First-principles data

## MoPt2-type WPt2, indium at the platinum position, 10% In
r2SCAN results
cell length a: 2.788 Å
length of lattice vector b: 4.015 Å
unit-cell parameter c: 8.314 Å
⟨d⟩ from the doped site to its 12 NNs: 2.846 Å
lattice volume change on a per-atom basis: 2.257 %

## orthorhombic Ca2IrNi4Sb3 [C222], copper at the nickel position (site 3 of 3), 1 in 12
r2SCAN results
cell length a: 5.940 Å
length of lattice vector b: 5.903 Å
unit-cell parameter c: 10.54 Å
⟨d⟩ from the doped site to its 5 NNs: 2.569 Å
lattice volume change on a per-atom basis: 0.355 %

## TaW2MoAs6 [Cm]
r2SCAN results
cell length a: 13.32 Å
length of lattice vector b: 3.341 Å
unit-cell parameter c: 9.639 Å

## KTiPSe5 [P-1]
HSE06 results
cell length a: 18.86 Å
length of lattice vector b: 7.425 Å
unit-cell parameter c: 6.902 Å

## trigonal BaYPt2P2 [P-3m1]
r2SCAN results
cell length a: 4.147 Å
unit-cell parameter c: 8.683 Å
crystallographic density Dx: 8.709 g cm⁻³
mean nearest-neighbour distance: 2.671 Å
minimum interatomic distance: 2.395 Å

## triclinic Sn3Ge5Si6 [P1], gallium at the tin position (next to 1 Ge, 1 Si and 2 Sn), 1 in 6
r2SCAN results
cell length a: 3.977 Å
length of lattice vector b: 7.020 Å
unit-cell parameter c: 12.26 Å
⟨d⟩ from the doped site to its 4 NNs: 2.526 Å
lattice volume change on a per-atom basis: -1.776 %

## tetragonal Bi2CuO4 [I4/mmm]
r2SCAN results
cell length a: 3.921 Å
unit-cell parameter c: 12.48 Å
crystallographic density Dx: 9.442 g cm⁻³
mean nearest-neighbour distance: 2.174 Å
minimum interatomic distance: 1.961 Å
experiment: Bi2CuO4 (P4/ncc): density = 8.56 g/cm³

## monoclinic Mn3TeO8 [C2/m], nitrogen at the oxygen position (site 1 of 3), 12.5% N
r2SCAN+rVV10 results
remark: not the ground state
cell length a: 9.279 Å
length of lattice vector b: 5.863 Å
unit-cell parameter c: 4.639 Å
⟨d⟩ from the doped site to its 3 NNs: 1.914 Å
lattice volume change on a per-atom basis: 1.245 %

## monoclinic Ru5Pt3 [C2/m]
r2SCAN results
cell length a: 9.432 Å
length of lattice vector b: 5.414 Å
unit-cell parameter c: 4.725 Å
crystallographic density Dx: 15.97 g cm⁻³
mean nearest-neighbour distance: 2.678 Å
lattice angle β of the conventional cell: 110.0 degrees

## hexagonal MgLa3AlS7 [P6_3], chlorine at the sulfur position (site 3 of 3), 1 in 14
r2SCAN results
cell length a: 10.37 Å
unit-cell parameter c: 5.980 Å
average nearest-neighbor distance at the doped site: 2.323 Å
lattice volume change on a per-atom basis: -0.120 %

## wolframite-type ScNbO4 [P2/c], sodium at the scandium position, 1 in 4
HSE06 results
cell length a: 4.811 Å
length of lattice vector b: 5.806 Å
unit-cell parameter c: 5.163 Å
⟨d⟩ from the doped site to its 6 NNs: 2.275 Å
lattice volume change on a per-atom basis: 3.961 %

## triclinic CoPt2Ni4 [P-1]
PBEsol results
cell length a: 2.615 Å
length of lattice vector b: 4.428 Å
unit-cell parameter c: 7.572 Å
crystallographic density Dx: 13.60 g cm⁻³
mean nearest-neighbour distance: 2.485 Å
mean bond length at the Co site for 12-fold coordination: 2.606 Å

## rhombohedral ordered In0.125Al0.875As [R3m], gallium at the aluminum position (site 2 of 7), 1 in 21
r2SCAN results
cell length a: 4.049 Å
unit-cell parameter c: 79.49 Å
⟨d⟩ from the doped site to its 4 NNs: 2.471 Å
lattice volume change on a per-atom basis: -0.007 %

## tetragonal ScPSe [P4/nmm], arsenic at the phosphorus position, 12.5% As
PBEsol results
cell length a: 3.587 Å
unit-cell parameter c: 8.211 Å
lattice volume change on a per-atom basis: 1.097 %

## CaTaGe [P4/nmm]
r2SCAN results
cell length a: 4.057 Å
unit-cell parameter c: 7.999 Å
crystallographic density Dx: 7.408 g cm⁻³
mean nearest-neighbour distance: 2.838 Å
minimum interatomic distance: 2.757 Å

## tetragonal LaY3Pd12 [P4/mmm]
r2SCAN results
cell length a: 4.123 Å
unit-cell parameter c: 16.47 Å

## ScIrGa2 [P21/m], Zr substituting for Sc, 1 in 8
r2SCAN results
cell length a: 4.216 Å
length of lattice vector b: 6.547 Å
unit-cell parameter c: 5.265 Å
⟨d⟩ from the doped site to its 13 NNs: 3.041 Å
lattice volume change on a per-atom basis: -0.192 %

## cubic HfIrCoAl [F-43m]
r2SCAN results
cell length a: 6.190 Å

## CaAgGe2 [Pnma]
r2SCAN results
cell length a: 6.962 Å
length of lattice vector b: 4.382 Å
unit-cell parameter c: 11.20 Å

## triclinic Hf3Nb4C2N5 [P1], oxygen at the nitrogen position (site 3 of 5), 1 in 10
r2SCAN results
cell length a: 3.155 Å
length of lattice vector b: 7.135 Å
unit-cell parameter c: 7.878 Å
⟨d⟩ from the doped site to its 6 NNs: 2.347 Å
lattice volume change on a per-atom basis: 0.328 %

## rhombohedral ordered Cs2S0.5Se0.5 [R-3m]
r2SCAN results
cell length a: 5.874 Å
unit-cell parameter c: 28.80 Å
crystallographic density Dx: 3.720 g cm⁻³
mean nearest-neighbour distance: 3.561 Å
mean bond length at the Se site for 8-fold coordination: 3.632 Å

## monoclinic LaZrTe3 [C2/m]
r2SCAN results
cell length a: 15.81 Å
length of lattice vector b: 4.188 Å
unit-cell parameter c: 11.69 Å
crystallographic density Dx: 6.429 g cm⁻³
mean nearest-neighbour distance: 2.980 Å
lattice angle β of the conventional cell: 125.1 degrees

## ZrTiTe4 [P2/m], Mg substituting for Ti, 1 in 4
r2SCAN+rVV10 results
cell length a: 6.603 Å
length of lattice vector b: 3.938 Å
unit-cell parameter c: 6.792 Å
⟨d⟩ from the doped site to its 6 NNs: 2.929 Å
lattice volume change on a per-atom basis: 1.140 %

## monoclinic ordered In0.2Ga0.2Al0.6P [Cm]
r2SCAN results
cell length a: 6.796 Å
length of lattice vector b: 3.924 Å
unit-cell parameter c: 16.23 Å

## cubic Zr4Ru7Si6 [Im-3m], titanium at the zirconium position, 1 in 8
r2SCAN results
cell length a: 8.003 Å
⟨d⟩ from the doped site to its 12 NNs: 2.807 Å
lattice volume change on a per-atom basis: -0.890 %

## UB2O6, beryllium at the boron position in a sheet, 1 in 6
PBEsol results
cell length a: 4.202 Å
length of lattice vector b: 12.60 Å
thickness t measured between outermost atomic centres: 3.547 Å
⟨d⟩ from the doped site to its 3 NNs: 1.511 Å
per-atom area change ΔA/A0: 0.003 %

## tetragonal CuIn2AsS2 [I-4m2]
r2SCAN results
cell length a: 4.102 Å
unit-cell parameter c: 16.80 Å
crystallographic density Dx: 5.079 g cm⁻³
mean nearest-neighbour distance: 2.446 Å
minimum interatomic distance: 2.344 Å

## hexagonal Hf5CuPb3 [P6_3/mcm]
r2SCAN results
cell length a: 8.662 Å
unit-cell parameter c: 5.854 Å

## tetragonal CaC4O4 [I4_1/amd]
HSE06 results
cell length a: 6.929 Å
unit-cell parameter c: 10.23 Å
crystallographic density Dx: 2.058 g cm⁻³
mean nearest-neighbour distance: 1.363 Å
minimum interatomic distance: 1.202 Å
experiment: a = 6.878, c = 10.201 Å (SrADC type, tetragonal, 300 K, X-ray diffraction)

## tetragonal Ir2RhGa4 [I4/mmm], ruthenium at the rhodium position, 1 in 4
r2SCAN results
cell length a: 6.024 Å
unit-cell parameter c: 5.848 Å
⟨d⟩ from the doped site to its 8 NNs: 2.563 Å
lattice volume change on a per-atom basis: -0.122 %

## orthorhombic LaGaOSe2 [Pca2_1]
r2SCAN results
cell length a: 5.999 Å
length of lattice vector b: 12.30 Å
unit-cell parameter c: 5.977 Å

## Y3NiGa3Si2 [P-62m]
r2SCAN results
cell length a: 6.860 Å
unit-cell parameter c: 4.133 Å
crystallographic density Dx: 5.824 g cm⁻³
mean nearest-neighbour distance: 2.682 Å
minimum interatomic distance: 2.613 Å